Band gap: theory against experiment

LaCrO3 (Pnma)
- measured: 3.4 eV (optical gap, orthorhombic, optical measurement)
- measured: 3.21 eV (powder)
- calculated, r2SCAN+U: 2.92 eV
- calculated, r2SCAN+rVV10: 2.46 eV
- calculated, PBE: 1.45 eV
- calculated, r2SCAN: 2.46 eV
- calculated, r2SCANh: 3.85 eV
- calculated, HSE06: 4.41 eV

SrCuO2 (Cmcm)
- measured: 1.42 eV (optical gap, roughly, for light polarised along the Cu–O chains, at 300 K, by optical absorption and photoreflectance, on a single crystal)
- calculated, LDA: 0.00 eV
- calculated, r2SCANh: 2.65 eV
- calculated, r2SCAN: 1.07 eV
- calculated, HSE12s: 0.00 eV
- calculated, TPSS: 0.00 eV
- calculated, BLYP: 0.00 eV
- calculated, HSE06: 0.00 eV
- calculated, SCAN+rVV10: 0.00 eV

Ta3Sb (Pm-3n)
- measured: 0 eV (a metal, no gap)
- calculated, SCAN: 0.00 eV
- calculated, r2SCAN: 0.00 eV
- calculated, LDA: 0.00 eV
- calculated, MS2: 0.00 eV
- calculated, HSE06: 0.00 eV
- calculated, PBEsol: 0.00 eV
- calculated, r2SCAN+D3(BJ): 0.00 eV
- calculated, PBE: 0.00 eV

LuOs2 (P63/mmc)
- measured: 0 eV (a metal, no gap)
- calculated, LDA: 0.00 eV
- calculated, MS2: 0.00 eV
- calculated, WC: 0.00 eV
- calculated, PBE: 0.00 eV
- calculated, r2SCAN: 0.00 eV
- calculated, PBEsol: 0.00 eV

CsPb(CO3)F (P-6m2)
- measured: 4.1 eV (experimental value quoted from Tran et al. 2014)
- measured: 4.15 eV (optical gap, at an unstated temperature, by UV-visible diffuse reflectance)
- calculated, evGW0@r2SCAN: 5.46 eV
- calculated, vdW-DF-cx: 3.52 eV
- calculated, GW (G₀W₀@HSE06): 5.81 eV
- calculated, mBJ: 5.22 eV
- calculated, PBEsol: 3.39 eV
- calculated, LAK: 4.03 eV
- calculated, LDA: 3.27 eV
- calculated, r2SCAN: 3.98 eV

La4Sb3 (I-43d)
- measured: 0 eV (anti-Th3P4 type, a metal, no gap)
- calculated, vdW-DF-cx: 0.00 eV
- calculated, HSE06: 0.00 eV
- calculated, revTPSS: 0.00 eV
- calculated, r2SCAN: 0.00 eV
- calculated, r2SCAN+rVV10: 0.00 eV
- calculated, PBE: 0.00 eV
- calculated, r2SCANh: 0.00 eV
- calculated, PBEsol: 0.00 eV

Zn3In2S6 (P3m1)
- measured: 2.74 eV (optical gap, extrapolated as for an indirect gap, at room temperature, by diffuse reflectance, on a powder)
- measured: 2.8 eV (optical absorption)
- calculated, PBEsol: 0.11 eV
- calculated, revPBE: 0.00 eV
- calculated, LDA: 0.18 eV
- calculated, PBE: 0.00 eV
- calculated, r2SCAN: 0.25 eV
- calculated, PBE+D3: 0.14 eV
- calculated, r2SCANh: 0.77 eV
- calculated, rVV10: 0.00 eV

beta-FeB (Pnma)
- measured: 0 eV (a metal, no gap)
- calculated, PBEsol: 0.00 eV
- calculated, HSE06: 0.00 eV
- calculated, OFR2: 0.00 eV
- calculated, PBE: 0.00 eV
- calculated, v2-sregTM: 0.00 eV
- calculated, LDA: 0.00 eV
- calculated, r2SCAN+SOC: 0.00 eV
- calculated, r2SCAN: 0.00 eV

NaCl-type RbI
- measured: 6.1 eV (rocksalt)
- measured: 6.2 eV (at an uncertain temperature)
- measured: 6.3 eV (rock salt, mostly low-temperature values)
- measured: 6.37 eV
- calculated, GW (G₀W₀@LDA): 5.87 eV
- calculated, HSE06: 4.84 eV
- calculated, r2SCAN: 4.44 eV
- calculated, mBJ: 5.84 eV
- calculated, GW (G₀W₀@PBE): 5.99 eV
- calculated, PBE0: 5.49 eV
- calculated, LDA: 3.74 eV
- calculated, PBE: 3.77 eV

La2C3 (I-43d)
- measured: 0 eV (a metal, no gap)
- calculated, r2SCAN: 0.00 eV
- calculated, PBEsol: 0.00 eV
- calculated, LAK: 0.00 eV
- calculated, LDA: 0.00 eV
- calculated, PBE: 0.00 eV
- calculated, r2SCAN+rVV10: 0.00 eV
- calculated, SCAN: 0.00 eV

Cs4MnSb2Cl12 (R-3m)
- measured: 2.98 eV (<111> layered vacancy-ordered double perovskite, powder, UV-vis absorption)
- calculated, r2SCAN+U+rVV10: 2.78 eV

InMo3Te3 (P63/m)
- measured: 0 eV (a metal, no gap)
- calculated, HSE06 with spin-orbit coupling: 0.00 eV
- calculated, PBE: 0.00 eV
- calculated, r2SCAN: 0.00 eV
- calculated, PBEsol: 0.00 eV
- calculated, LDA: 0.00 eV
- calculated, HSE06: 0.00 eV
- calculated, AM05: 0.00 eV
- calculated, HSEsol: 0.00 eV